Simulation summary

Calculations on the (1 0 0) surface of CoNi2Pt (space group I4/mmm) (7.2 Å thick film) with r²SCAN yield a density of states N(E) averaged over approximately EF ± 0.2 eV of 1.085 states/eV per atom, a spin polarization P close to the Fermi level of -72.42 % and a max. atomic spin moment ms of 2.109 μ_B.

Calculations on a (100) film of TiPd2Sn (about 8 Å thick ({110} on the underlying tetragonal axes), with Ni for the outermost Pd) with r²SCAN yield a density of states N(E) averaged over approximately EF ± 0.2 eV of 0.636 states/eV per atom, a spin polarization P close to the Fermi level of 15.98 % and a max. atomic spin moment ms of 1.219 μ_B.

With PBEsol, we obtain for the (0 1 0) surface of Al5MnRh6 (space group Cmmm) (18.9 Å thick film) a density of states N(E) averaged over approximately EF ± 0.2 eV of 0.350 states/eV per atom, a spin polarization P close to the Fermi level of 18.61 % and a max. atomic spin moment ms of 3.658 μ_B.

Calculations on AgNiSc2 (space group P4/mmm) with PBEsol yield a density of states N(E) averaged over approximately EF ± 0.2 eV of 0.736 states/eV per atom and an average electron speed at the Fermi level of 4.826 10⁵ m/s.

With r²SCAN, we obtain for the (11-20) surface of LaRhCuZn (space group R3m) (6.4 Å film) a density of states N(E) averaged over approximately EF ± 0.2 eV of 0.477 states/eV per atom.

With r2SCAN+rVV10, we obtain for the (100) surface of SrCoRuGe2 (space group I-4m2) (6.2 Å film) a density of states N(E) averaged over approximately EF ± 0.2 eV of 0.686 states/eV per atom.

In experiments on TiCo2Sn (Fm-3m), the ordered moment is 1.03 μB (for Co, Moment per Co). With PBEsol, we obtain for TiCo2Sn (space group P4/mmm) a density of states N(E) averaged over approximately EF ± 0.2 eV of 0.770 states/eV per atom, an average electron speed at the Fermi level of 1.956 10⁵ m/s, a spin polarization P close to the Fermi level of -29.21 % and a max. atomic spin moment ms of 0.740 μ_B.

With HSE12, we obtain for Al3Hf3Ni2Pd (space group P-62m) a density of states N(E) averaged over approximately EF ± 0.2 eV of 0.219 states/eV per atom.

With r²SCAN, we obtain for a (100) film of Ru2Co3 (about 11 Å thick ({211} on the underlying cubic axes), with Fe for the outermost Ru) a density of states N(E) averaged over approximately EF ± 0.2 eV of 0.997 states/eV per atom, a spin polarization P close to the Fermi level of -20.52 % and a max. atomic spin moment ms of 3.127 μ_B.

With PBEsol, we obtain for Co2FeNi2Pt5 (space group P4/mmm) a density of states N(E) averaged over approximately EF ± 0.2 eV of 1.165 states/eV per atom, a spin polarization P close to the Fermi level of -52.59 %, a Hill shear modulus of 115.3 GPa, a VRH Young's modulus of 299.6 GPa, a C11 of 452.4 GPa and a C12 of 121.8 GPa.

With PBEsol, we obtain for a (001)-cut slab of Ge6Ta2Ti (~14 Å thick ({0001} of the parent hexagonal lattice), outermost Ta replaced by Zr) a density of states N(E) averaged over approximately EF ± 0.2 eV of 0.499 states/eV per atom.

With MS1, we obtain for a (100) film of MgLaY (about 8 Å thick) a density of states N(E) averaged over approximately EF ± 0.2 eV of 1.238 states/eV per atom.